First-principles data

| formula | space group | system | method | result | experiment |
|---|---|---|---|---|---|
| Nb3Ru4Cu | I4/mmm | - | PBEsol | mean density of states in a window of roughly ±0.2 eV centred on E_F 0.349 states/eV per atom | - |
| Ti2WAl3 | P-3m1 | - | LDA+SOC | mean density of states in a window of roughly ±0.2 eV centred on E_F 0.378 states/eV per atom | - |
| HfZn3 | Pm-3m | - | r²SCAN+SOC | mean density of states in a window of roughly ±0.2 eV centred on E_F 0.567 states/eV per atom; mean magnitude of the group velocity on the Fermi surface 5.051 10⁵ m/s | - |
| ZrTi2VN4 | R3m | - | rSCAN | mean density of states in a window of roughly ±0.2 eV centred on E_F 0.498 states/eV per atom | - |
| SrPt4Ag | F-43m | on the lattice of CaPt4Ag | SCAN | mean density of states in a window of roughly ±0.2 eV centred on E_F 0.556 states/eV per atom | - |
| Heusler MnCo2Si | Fm-3m | +4.5% biaxial strain parallel to (110) | PBEsol | mean density of states in a window of roughly ±0.2 eV centred on E_F 0.328 states/eV per atom; mean magnitude of the group velocity on the Fermi surface 4.835 10⁵ m/s; spin polarization ratio near the Fermi energy 95.30 %; largest single-site spin moment (m_max) 2.979 μB; elastic strain energy 54.16 meV per atom; ⟨σ_∥⟩ (tension positive) 16.19 GPa | unstrained MnCo2Si (Heusler, Fm-3m): ordered moment = 3.57 μB (for Mn) |
| Zr2PdBi3 | P-4m2 | - | optB88-vdW | mean density of states in a window of roughly ±0.2 eV centred on E_F 0.617 states/eV per atom | - |
| stannite Cu2MnSnS4 | I-42m | +1.5% biaxial strain in the (110) plane | AM05 | mean density of states in a window of roughly ±0.2 eV centred on E_F 0.081 states/eV per atom; spin polarization ratio near the Fermi energy 33.00 %; largest single-site spin moment (m_max) 4.157 μB; elastic strain energy 3.282 meV per atom; ⟨σ_∥⟩ (tension positive) 1.748 GPa | Cu2MnSnS4 (I-42m): ordered moment = 4.28 μB (for Mn, at 2 K, by neutron diffraction, on a single crystal) |
| PdPt3Zn4 | P4/mmm | - | WC | mean density of states in a window of roughly ±0.2 eV centred on E_F 0.199 states/eV per atom | - |
| TiMo5Ge2 | P-4m2 | - | r²SCAN+SOC | mean density of states in a window of roughly ±0.2 eV centred on E_F 0.447 states/eV per atom | - |
| Mg2YCo2 | I4/mmm | - | PBEsol | mean density of states in a window of roughly ±0.2 eV centred on E_F 1.072 states/eV per atom; spin polarization ratio near the Fermi energy -48.59 %; largest single-site spin moment (m_max) 0.285 μB | - |
| Zr2SSeTe2 | P3m1 | -1% uniaxial strain along [11-20] | vdW-DF3-opt2 | mean density of states in a window of roughly ±0.2 eV centred on E_F 0.271 states/eV per atom; elastic strain energy 0.728 meV per atom; uniaxial stress (+ tensile, − compressive) -0.771 GPa | - |